Simulation summary

cubic perovskite BFO / PBEsol / volume 10.9 Å³/atom [experiment: BiFeO3 (R3c): volume 12.48 Å³/atom (diffraction)]
manganese monoxide [P4$_2$/mmc] / LDA (remark: not the ground state) / volume 10.1 Å³/atom [experiment: MnO (Fm-3m): volume 10.96 Å³/atom (diffraction)]
NbTaNa$_2$O$_6$ [P4/mmm], under biaxial strain of -1% in the (001) plane / PET-OMat-S (machine-learned potential) / volume 12.5 Å³/atom
bcc lithium metal / BLYP (remark: doubtful: the k-mesh, or the interpolation on it, may be too coarse) / volume 19.6 Å³/atom [experiment: volume 21.63 Å³/atom (293 K, diffraction)]